Mo, +1.6% biaxial strain in the (001) plane by DFT (r2SCAN) -> atomic volume 16.0 Å3/atom; vs experimental value: unstrained Mo (Im-3m): volume = 15.59 Å³/atom (diffraction)
Nb3P4Ta (C2) by DFT-PBEsol -> ΔHf -1.08 eV atom⁻¹